DFT results

SrP6 (space group Fddd, orthorhombic), at 4 GPa by HSE -> theoretical energy gap 0.00 eV
potassium metaniobate (space group P4mm, tetragonal) by HSE -> enthalpy of formation -2.65 eV atom⁻¹; vs experiment: KNbO3 (orthorhombic perovskite, Amm2): formation enthalpy -1336 kJ/mol, or -2.769 eV/atom (powder, 298 K, oxide melt solution calorimetry with thermochemical cycle)